## cubic barium zirconate
revPBE results
bulk modulus B: 141 GPa

## rutile tin dioxide
vdW-DF3-opt2 results
bulk modulus B: 185 GPa
measured: bulk modulus 205 GPa

## delafossite palladium cobaltate
HSE06 results
bulk modulus B: 233 GPa
measured: bulk modulus 224 GPa (delafossite, 3rd-order Birch-Murnaghan fit, high-pressure XRD)

## CsTi3Bi5 in P6/mmm
optB88-vdW results
bulk modulus B: 29 GPa

## CuSe3Br in Pmna
OFR2 results
bulk modulus B: 22 GPa

## tetragonal bismuth copper oxyselenide in #129
revPBE+D3 results
bulk modulus B: 90 GPa
measured: bulk modulus 83 GPa (powder, synchrotron XRD in diamond anvil cell)

## iodargyrite (silver iodide)
vdW-DF-cx results
bulk modulus B: 32 GPa
measured: bulk modulus 23.84 GPa (wurtzite, 298 K, adiabatic, Hill average of measured single-crystal constants, ultrasonic pulse)

## antiferroelectric orthorhombic lead hafnate
GGA-PBE results
bulk modulus B: 118 GPa
measured: bulk modulus 142 GPa (orthorhombic perovskite)